DFT results

In the lab, CuGaO2 (R-3m) shows a = 2.98 Å (delafossite). Within HSEsol, alpha-copper gallium oxide is found to have a cell length a of 2.950 angstrom and a cell length c of 16.987 angstrom.
CoGa2O4 (Imma) was studied in BEEF-vdW, where its cell length a equals 5.848 angstrom, its unit-cell edge length b equals 6.039 angstrom and its cell length c equals 8.522 angstrom.
Bi6Cu3S10I (Pnma) (on the r2SCAN structure) was studied in hybrid DFT (HSE06), where its calculated min. direct gap equals 1.37 eV.
Experiment gives FeSb2O4 (P42/mbc) a highest zone-centre phonon of 709 cm⁻¹ (polarised Raman). Within PBEsol, harmonic, on the crystal relaxed again in that, FeSb2O4 (P42/mbc) (remark: without LO-TO splitting) is found to have a highest optical phonon frequency at Γ of 618 1/cm.
Ruddlesden-Popper strontium orthotitanate was studied in r²SCAN0, where its calculated min. direct gap equals 4.84 eV.
Heusler Rh2MnGe was studied in optB86b-vdW, where its local spin moment on Rh equals 0.00 Bohr magnetons and its local spin moment on Mn equals 3.50 Bohr magnetons.
As measured, Na2In2SiS6 (Cc) has a volume of 24.43 Å³/atom (293 K, diffraction). monoclinic Na2In2SiS6 (Cc, No. 9) was studied in HSEsol, where its volume per atom equals 24.7 Å^3/atom.
Experiment gives AgGaS2 (I-42d) a volume of 21.15 Å³/atom (diffraction). Within OFR2, chalcopyrite silver thiogallate is found to have a volume per atom of 21.2 Å^3/atom.